Task: estimate the HSE06 result for TiSiN2O [No. 9].
Answer: computed band gap 3.81 eV

Q: What does PBEsol give for Eu2Pt2Al5Ga [No. 38]?
A: The volume is 19.4 Å³/atom.

Task: estimate the PBE result for V_{N}× (site 3 of 6) in InGa2Al3N6 [No. 8] (24-atom cell, from the pure elements).
Answer: formation energy 4.04 eV

Task: estimate the PBE result for Br substituting for Se in a sheet of TiSSe (25% Br).
Answer: density of states within about 0.4 eV of the Fermi level 0.425 states/eV per atom

Q: What does PBE give for Zr2TiN3 [No. 10]?
A: The lattice constant a is 5.509 Å, the lattice constant b is 3.183 Å and the lattice constant c is 7.787 Å.

Q: What does AM05 give for In substituting for Si in YSi2 [P6/mmm] (1 in 16)?
A: The density of states within about 0.4 eV of the Fermi level is 0.491 states/eV per atom.

Q: What does PET-OMat-S (machine-learned potential) give for the (010) surface of Pd2SiGe [No. 26] (12.3 Å film)?
A: The surface energy is 1.28 J/m2.

Q: What does PBEsol give for Ge_{Al} in ScGa2AlN4 [No. 111] (1 in 4)?
A: The lattice constant a is 4.604 Å, the lattice constant c is 4.515 Å, the mean distance from the doped site to its 4 nearest neighbours is 1.901 Å and the change in volume per atom is 1.069 %.

Task: estimate the r²SCAN+D3(BJ) result for a thin (10-10)-oriented layer of ScCuSi (about 11 Å thick (on the ordered crystal's own axes), with Mg for the outermost Sc).
Answer: work function 4.00 eV

Q: What does WC give for the (11-20) surface of MnBi [No. 194] (4.2 Å film)?
A: The net magnetic moment is 1.69 μB/atom.

Task: estimate the MS2 result for HfTiSiGeO8 [No. 119].
Answer: computed band gap 3.09 eV

Task: estimate the PBE result for Sb4Se3Te3 [No. 12].
Answer: shortest distance between two atoms 2.782 Å

Q: What does MACE-MPA-0 (machine-learned potential) give for V_{O}× (next to 1 Ta and 1 Ti) in Ba2TiTaO6 [No. 123] (30-atom cell, from the pure elements)?
A: The formation energy is 6.44 eV.

Task: estimate the r2SCAN result for the (10-10) surface of Sn3STe2 [No. 164] (11.2 Å film) (remark: doubtful: it includes the strain energy of another functional's geometry).
Answer: surface energy 0.27 J/m2

Q: What does PBEsol+D3(BJ) give for the (110) surface of ZnSe (12.0 Å film)?
A: The surface energy is 0.74 J/m2.
In experiments on it, the surface energy is 0.6 J/m² ((110) face, fracture energy, fracture experiments).

Q: What does r2SCAN give for the (110) surface of GaSb (4.4 Å film)?
A: The surface energy is 0.46 J/m2.

Q: What does PBE give for WTiO4 [No. 119]?
A: The formation energy is -2.38 eV/atom.

Task: estimate the GW (G₀W₀@PBE) result for Al3InP2As2 [No. 42].
Answer: computed band gap 1.79 eV

Task: estimate the SCAN result for NbPt2Al3 [No. 26].
Answer: density of states within about 0.4 eV of the Fermi level 0.427 states/eV per atom

Task: estimate the r²SCAN+D3(BJ) result for Si_{Ga} in InGaSeTe [No. 160] (11.1% Si).
Answer: lattice constant a 4.050 Å, lattice constant c 25.26 Å, mean distance from the doped site to its 4 nearest neighbours 2.620 Å and change in volume per atom -0.392 %

Q: What does r²SCAN+rVV10 give for a sheet of ZrVS4?
A: The work function is 6.17 eV.

Task: estimate the PET-OMAD-S (machine-learned potential) result for In3GaSb4 [No. 215].
Answer: bulk modulus 42 GPa

Task: estimate the PW91 result for the (100) surface of Co2CSe [No. 31] (4.2 Å film).
Answer: density of states within about 0.2 eV of the Fermi level 1.036 states/eV per atom

Task: estimate the WC result for W2MoSi6 [No. 12].
Answer: density of states within about 0.2 eV of the Fermi level 0.088 states/eV per atom

Q: What does optB88-vdW give for the (0001) surface of Pt2Bi3Sb [No. 148] (11.9 Å film) (remark: doubtful: it includes the strain energy of another functional's geometry)?
A: The surface energy is 1.06 J/m2.

Q: What does rev-vdW-DF2 give for a two-dimensional (2D) nanosheet of 2H-WS2 [No. 194] (3 layers)?
A: The electron affinity is 4.22 eV.
When WS2 (R3m) is measured, the electron affinity is 3.62 eV (film, 1 layer, inverse photoemission with UPS).

Q: What does HSE06+D3(BJ) give for a thin (110)-oriented layer of BAs (about 14 Å thick)?
A: The computed band gap is 1.03 eV.

Task: estimate the rigid-ion Morse (force field) result for Ba4ZrTiSn2O12 [I4/mmm].
Answer: volume 13.9 Å³/atom

Task: estimate the HSE06 result for a sheet of Tl2Ti2AsPSe10 [Cm] (1 layer).
Answer: ionization energy 6.16 eV

Q: What does PET-OMAD-S (machine-learned potential) give for the (100) surface of Be2Cd3S4Te [No. 119] (7.7 Å film)?
A: The surface energy is 0.32 J/m2.

Q: What does PBEsol give for the (010) surface of HfZr4N5 [No. 71] (6.8 Å film) (remark: doubtful)?
A: The density of states within about 0.2 eV of the Fermi level is 0.391 states/eV per atom.

Q: What does PET-MAD-S 1.6 (machine-learned potential) give for the (100) surface of LiMgAs [P4/nmm] (11.8 Å film)?
A: The surface energy is 0.85 J/m2.